Calculated properties

We ran r²SCAN on Li2HfZr3N6 in Cm, monoclinic and found that its volume is 11.8 Å³/atom.

When CsAuO in I4/mmm, tetragonal is calculated with MACE-MPA-0 (machine-learned potential), the volume is 28.5 Å³/atom. In the lab, it shows a volume of 26.54 Å³/atom (diffraction).

When anti-rutile Ti2N is calculated with r²SCAN, the volume is 12.3 Å³/atom. In experiments on it, the volume is 12.37 Å³/atom (diffraction).

When CuSn2 in Pnma, orthorhombic is calculated with r2SCAN+SOC, the volume is 21.4 Å³/atom.

We ran EAM (force field) on TiNiAl5 in Cm and found that its volume is 16.1 Å³/atom.

When Cs2Rb2AgAu3S2Se2 in P1, triclinic is calculated with PET-MAD-S 1.6 (machine-learned potential), the volume is 37.0 Å³/atom.

We ran GGA-PBEsol on rock-salt ThC in Fm-3m, cubic and found that its volume is 18.5 Å³/atom.

We ran GGA-PBEsol on SrPdNiGa5 in Imm2, orthorhombic and found that its volume is 17.7 Å³/atom.

When TaRu3Si2 in P4/mmm is calculated with GGA-PBEsol, the volume is 13.3 Å³/atom.

When NbV5IrAu in Pmm2, orthorhombic is calculated with r²SCAN, the volume is 14.4 Å³/atom.

When Y4Ge2N in I4/mmm, tetragonal is calculated with GGA-PBEsol, the volume is 22.2 Å³/atom.

When Mg5PdIn2 in I4/mmm, tetragonal is calculated with PET-OMAD-S (machine-learned potential), the volume is 19.9 Å³/atom.